Compound & Symmetry & Case & Theory & Remark & Result & experimental value \\
\hline
cubic lanthanum aluminium oxide & Pm-3m, no. 221 & -4.5% [111] uniaxial strain & DFT (PBEsol) & - & E$_{strained}$ − E$_{unstrained}$ 28.34 meV per atom; axial stress under uniaxial loading (tensile positive) -18.91 GPa & - \\
Bi5SbS9 & - & sheet & DFT-LDA & - & electron affinity 5.64 eV & - \\
In$_2$Ga$_3$Al$_3$N$_8$ & Cm, no. 8 & - & DFT (PBE) & doubtful: the differences between the cells may be largely numerical noise or rounding & reciprocal of the direction-averaged inverse hole effective mass 0.534 m_e & - \\
monoclinic niobium(IV) telluride & - & P = 3 GPa & PBE+D3(BJ) & - & longest center-to-vertex distance in the Te coordination polyhedron 2.861 Å; volumetric strain -4.854 % & - \\
Al$_3$As$_2$Sb & I-4m2, no. 119 & with the lattice vectors of Ga$_3$As$_2$Sb & PET-MAD-S 1.6 (machine-learned potential) & - & arithmetic mean of the Voigt and Reuss shear moduli 35.26 GPa; VRH Young's modulus 89.28 GPa; elastic constant C$_{11}$ 116.0 GPa; elastic constant C$_{12}$ 26.63 GPa; elastic constant C$_{13}$ 48.23 GPa; elastic constant C$_{33}$ 94.62 GPa & - \\
BaCaHf$_2$O$_6$ & P4mm, no. 99 & P4mm atomic arrangement with 33% mixed pairs & DFT-LDA & - & formation energy -3.62 eV/atom & - \\
In$_6$Sn & C2/m, no. 12 & (001) in-plane biaxial strain of +1.5%, no out-of-plane cell relaxation & SCAN & doubtful: the k-mesh, or the interpolation on it, may be too coarse & density of states within about 0.2 eV of the Fermi energy 0.422 states/eV per atom & - \\
Co3NiGeSi3 & R3 & +0.75% shear strain between [11-20] and [1-100] & GFN1-xTB (tight binding) & - & E$_{strained}$ − E$_{unstrained}$ 0.141 meV per atom; σ$_{shear}$ 0.494 GPa & - \\
InTe (indium(II) telluride) & - & two-dimensional crystal, uniaxial strain ε$_{yy}$ = +0.5%, y in-plane and ⊥ shortest lattice vector & DFT (PBE) & - & average nearest-neighbor distance 2.855 Å; out-of-plane distance between the outermost atoms 5.592 Å; min. In–1NN distance 2.825 Å; longest center-to-vertex distance in the In coordination polyhedron 2.889 Å; in-plane lateral strain -0.119 % & - \\
HfZr$_2$TiN$_4$ & P2/m, no. 10 & - & PET-OMAD-S (machine-learned potential) & without LO-TO splitting & highest-frequency Γ mode without LO–TO splitting 584 1/cm & - \\
ordered W$_{0.5}$Mo$_{0.5}$O$_3$ & P4/nmm, no. 129 & - & MS2 & doubtful: the gap is so narrow that the bands may be inverted & m$_e$* 0.23 m_e & - \\
ordered Hf$_{0.4}$Ti$_{0.6}$N & Immm, no. 71 & - & DFT (PBE) & - & calculated band-gap energy 0.00 eV & - \\
rutile hafnium(IV) oxide & - & - & vdW-DF2 & - & calculated band-gap energy 3.86 eV & HfO2 (monoclinic, P21/c): band gap = 5.7 eV \\
Pb$_2$HfGeSi$_2$N$_8$ & Cm, no. 8 & with the lattice vectors of Sn$_2$HfGeSi$_2$N$_8$ & HSE06@PBE & - & calculated smallest valence-to-conduction band gap at the same k-point 1.525 eV & - \\
rock salt ytterbium(II) sulfide & Fm-3m, no. 225 & - & DFT (PBE) & doubtful; without LO-TO splitting & highest-frequency Γ mode without LO–TO splitting 187 1/cm & zone-centre TO phonon = 199 cm⁻¹ (IR) \\
KTcO$_4$ (potassium tetraoxotechnetate(VII)) & I4$_1$/a, no. 88 & P = 3 GPa & HSE06 hybrid DFT & - & calculated smallest valence-to-conduction band gap at the same k-point 4.667 eV & - \\
Al4PAs2Sb & Cm & - & DFT (PBEsol) & - & formation energy -0.36 eV/atom & - \\
ordered Ge$_{0.75}$Si$_{0.25}$O$_2$ & C2/m, no. 12 & -1.6% [001] uniaxial strain & GLLB-SC & - & reciprocal of the direction-averaged inverse hole effective mass 1.523 m_e & - \\
ordered In$_{0.5}$Ga$_{0.5}$N & Pmc2$_1$, no. 26 & - & HSE06@PBE & - & calculated smallest valence-to-conduction band gap at the same k-point 1.578 eV & In0.5Ga0.5N (alloy, wurtzite, P63mc): band gap = 1.75 eV (film, 295 K, optical absorption) \\
zinc blende iron monoxide & F-43m, no. 216 & with the lattice vectors of ZnO & DFT-LDA & - & elastic constant C$_{12}$ 153.8 GPa; elastic constant C$_{44}$ 3.27 GPa; maximum site-projected spin moment 3.656 μ_B; isotropic Poisson ratio (VRH) 0.479; longitudinal wave velocity of the polycrystalline aggregate 5.814 km s⁻¹; transverse sound velocity v$_t$ of the polycrystalline aggregate 1.166 km s⁻¹ & FeO (Fm-3m): ordered moment = 4.03 μB (for Fe, for the composition Fe₀.₉₉O, at 8 K, by neutron diffraction, on a powder); unstrained FeO (rock salt, Fm-3m): longitudinal speed of sound = 6.35 km/s (polycrystal), transverse speed of sound = 3.06 km/s (polycrystal) \\
ordered Zr$_{0.25}$Ti$_{0.75}$Si & Pmmm, no. 47 & - & r2SCAN meta-GGA & - & volume per atom 15.3 Å3/atom & - \\
ordered ZrS$_{1.5}$Se$_{0.5}$ & P3m1, no. 156 & - & DFT (PBEsol) & - & m$_e$* 0.53 m_e & - \\
TiNi$_{15}$Al$_4$ & P4/mmm, no. 123 & (110) in-plane biaxial strain of +1.5%, no out-of-plane cell relaxation & DFT (PBEsol) & - & average nearest-neighbor distance 2.497 Å; min. Al–1NN distance 2.497 Å; longest center-to-vertex distance in the Al coordination polyhedron 2.535 Å & - \\
m-lanthanum orthoniobate & - & under biaxial strain of -0.5% in the (010) plane & DFT (PBEsol) & - & longest center-to-vertex distance in the Nb coordination polyhedron 1.925 Å; ε$_⊥$ (normal to the (010) plane) 0.467 % & - \\